Calculated properties

Rb₂Sr₂Cl₃I₃ [Pmmm]
functional: PBE
density ρ: 3.048 g/cc
average nearest-neighbor distance: 3.215 angstrom
lattice parameter a: 5.624 angstrom
unit-cell edge length b: 6.169 angstrom
lattice parameter c: 13.09 angstrom
avg. NN distance at the Sr site (6 neighbors): 3.056 angstrom

As$_{3}$B$_{2}$In [P3m1, no. 156]
functional: LDA
calculated electronic band gap: 0.00 eV

C$_{2}$SiTi [Cm, no. 8]
functional: MACE-MPA-0 (machine-learned potential)
atomic volume: 11.7 Å³ per atom

CuNb$_{2}$Pt [P4/mmm, no. 123]
functional: SevenNet-l3i5 (machine-learned potential)
atomic volume: 16.2 Å³ per atom

AlBN$_{2}$ [R3m, no. 160], +2% biaxial strain in the (0001) plane, other dimensions held
functional: PBE
remark: doubtful
hole effective mass (harmonic mean over directions): 0.656 m₀

Ge$_{3}$NaP$_{3}$ [Pmc2$_{1}$, no. 26]
functional: PBE
atomic volume: 23.6 Å³ per atom
measured: volume = 22.51 Å³/atom (93 K, diffraction)

NaCl-type strontium selenide
functional: PBEsol
total (electronic + ionic) dielectric constant: 11.4
measured: static permittivity = 8.5

HfSe$_{6}$TaV [P3m1, no. 156], -1.5% biaxial strain in the (0001) plane
functional: PBE+D3(BJ)
lattice parameter a: 3.464 angstrom
lattice parameter c: 18.12 angstrom
density ρ: 7.801 g/cc
average nearest-neighbor distance: 2.577 angstrom
shortest Se–neighbor distance in the first coordination shell: 2.504 angstrom
maximum first-shell Se–neighbour separation r$_{max}$: 2.629 angstrom

C$_{4}$Ge$_{2}$Pb$_{5}$Sn [P3m1, no. 156], at 2 GPa
functional: PBE
electronic DOS in a window of about ±0.4 eV centered on the Fermi energy: 0.239 states/eV per atom

MgCd2ZnO4 [Pm], -1.6% biaxial strain in the (100) plane
functional: HSE06@PBE
calculated electronic band gap: 1.96 eV

ordered ZnS$_{0.25}$Se$_{0.5}$Te$_{0.25}$ [Cm, no. 8]
functional: PET-OMAD-S (machine-learned potential)
frequency of the lowest Γ-point optical mode (negative values denote imaginary frequencies): 46.67 1/cm

orthorhombic tridymite (SiO2) [C2221]
functional: PBEsol
atomic volume: 15.3 Å³ per atom
measured: volume = 15.08 Å³/atom (diffraction)

ordered Al$_{1.5}$Ga$_{0.5}$O$_{3}$ [Cm, no. 8], +3% biaxial strain in the (010) plane
functional: PBE
calculated electronic band gap: 3.26 eV
measured: Al1.5Ga0.5O3 (alloy, R-3c): band gap = 7.88 eV (film, XPS energy-loss onset)

In$_{2}$Se$_{4}$Sn, ultrathin sheet
functional: rev-vdW-DF2
formation enthalpy: -0.44 eV per atom

BrCdI [P4/nmm, no. 129]
functional: r²SCAN
calculated electronic band gap: 0.00 eV

ordered InGa$_{0.5}$Al$_{0.5}$Se$_{3}$ [P$\bar{6}$m2, no. 187]
functional: MACE-MPA-0+D3(BJ) (machine-learned potential)
B$_{0}$: 68 GPa

ordered Ba$_{0.5}$Sr$_{0.5}$RuO$_{3}$ [Imm2, no. 44], at 10 GPa
functional: PBEsol
lattice parameter a: 5.480 angstrom
unit-cell edge length b: 7.752 angstrom
lattice parameter c: 5.531 angstrom
density ρ: 7.394 g/cc
average nearest-neighbor distance: 2.067 angstrom
shortest O–neighbor distance in the first coordination shell: 1.948 angstrom

Mg$_{2}$SSe$_{5}$Zn$_{4}$ [P3m1, no. 156], -0.8% biaxial strain in the (0001) plane
functional: PBE
atomic volume: 23.8 Å³ per atom

KZnLuH6 [P3m1]
functional: revPBE
remark: doubtful: it includes the strain energy of another functional's geometry
formation enthalpy: -0.07 eV per atom

LaLiO$_{6}$TiZr [P2/m, no. 10]
functional: PBE
formation enthalpy: -3.07 eV per atom

Co$_{2}$IrNi [P4/mmm, no. 123]
functional: PET-OMat-S (machine-learned potential)
remark: not the ground state
frequency of the lowest Γ-point optical mode (negative values denote imaginary frequencies): 121.8 1/cm

Fe$_{2}$O$_{6}$SrZr [Imm2, no. 44]
functional: rigid-ion Morse (force field)
frequency of the lowest Γ-point optical mode (negative values denote imaginary frequencies): -165.4 1/cm

GeSb$_{2}$Sc$_{2}$Te$_{7}$ [P3m1, no. 156]
functional: rev-vdW-DF2
formation enthalpy: -0.57 eV per atom

ordered Mg$_{0.75}$Zn$_{0.25}$O [Pm$\bar{3}$m, no. 221]
functional: HSE06@PBE
calculated electronic band gap: 4.00 eV